crystal; space group; system; method; remark; top optical phonon [cm⁻¹]; experimental value
Ni1 Sc1; Pm-3m, #221; -; r²SCAN; without LO-TO splitting; 202; -
zinc-blende SnGe; -; at 1.5 GPa; PBE; without LO-TO splitting; 227; -
A-type Y2O3; P-3m1, #164; +1% biaxial strain in the (11-20) plane; PBEsol; without LO-TO splitting; 502; unstrained Y2O3 (Ia-3): highest zone-centre phonon = 592 cm⁻¹ (powder, Raman)
CuPt-ordered In2PAs; -; -1% biaxial strain in the (0001) plane; GFN1-xTB (tight binding); without LO-TO splitting; 334; -
Al1 Ga1 N1 Sb1; Pmm2, #25; -; PBEsol; without LO-TO splitting; 719; -
tetragonal BaTiO3; P4mm; -1.5% biaxial strain in the (100) plane; PBEsol; without LO-TO splitting; 510; unstrained BaTiO3 (P4mm): highest zone-centre phonon = 519 cm⁻¹ (polycrystal, Raman)
AgPtCu; P3m1; -; EAM (force field); without LO-TO splitting; 207; -
rock-salt NbC; Fm-3m; -; PET-OMat-S (machine-learned potential); without LO-TO splitting; 476; zone-centre TO phonon = 17 THz (zone-centre optical mode, TO and LO not distinguished)
Bi2 In1 Tl1; P4/mmm, #123; -; SevenNet-0 (machine-learned potential); without LO-TO splitting; 60; -
I1 Sb1 Zn2; P-6m2, #187; -; PET-OMAD-S (machine-learned potential); without LO-TO splitting; 153; -
Al1 In1 P1 Sb1; Pmm2, #25; -; PET-OMat-S (machine-learned potential); without LO-TO splitting; 352; -
Al1 O6 Pb2 Ta1; P4/mmm, #123; +1% biaxial strain in the (001) plane; PBE; without LO-TO splitting; 721; -
CoTi; Pm-3m; on the lattice of CoFe; EAM (force field); without LO-TO splitting; 389; -
Mg2CdZnS4; P4mm; -; MACE-MPA-0 (machine-learned potential); without LO-TO splitting; 301; -
Sc2 Se1 Te2; -; two-dimensional crystal; LDA; without LO-TO splitting; 258; -
Li2 Nb1 O6 Ta1; R-3, #148; -; PBEsol; without LO-TO splitting; 888; -